Simulation summary

Within DFT (r2SCAN), Ag3Ge2 [Pmma, orthorhombic] is found to have a cell volume per atom of 19.8 Å3/atom.

NbGdSiN4 [Pnma, orthorhombic] was studied in DFT (r2SCAN), where its cell volume per atom equals 12.9 Å3/atom.

Li3Mn8Ga5 [Pm-3m] was studied in DFT (r2SCAN), where its cell volume per atom equals 14.5 Å3/atom.

MoCu2Te5 [P1, triclinic] was studied in r2SCAN+rVV10, where its cell volume per atom equals 26.5 Å3/atom.

Sc2B3N5 [P21] (no spin) was studied in DFT (r2SCAN), where its cell volume per atom equals 10.6 Å3/atom.

Within r2SCAN+rVV10, Cu3SnO4 [Pnnm] is found to have a cell volume per atom of 12.3 Å3/atom.

In the lab, CO2 (Pa-3) shows a volume of 14.82 Å³/atom (150 K, diffraction). CO2 [P42/mnm, tetragonal] was studied in r2SCAN+rVV10, where its cell volume per atom equals 13.5 Å3/atom.

Within DFT (r2SCAN), In3Ni2Sc4Si [I4/mmm, tetragonal] is found to have a cell volume per atom of 20.1 Å3/atom.

Within DFT (r2SCAN), Lu2BeO4 [Fddd] is found to have a cell volume per atom of 11.6 Å3/atom.

Within DFT (r2SCAN), In2Mn3Cr3 [P-4m2, tetragonal] is found to have a cell volume per atom of 16.6 Å3/atom.

Within DFT (r2SCAN), CuNi2 [P-3m1, trigonal] is found to have a cell volume per atom of 10.8 Å3/atom.

Within r2SCAN+rVV10, Ta2ZrO7 [Pnna, orthorhombic] is found to have a cell volume per atom of 12.2 Å3/atom.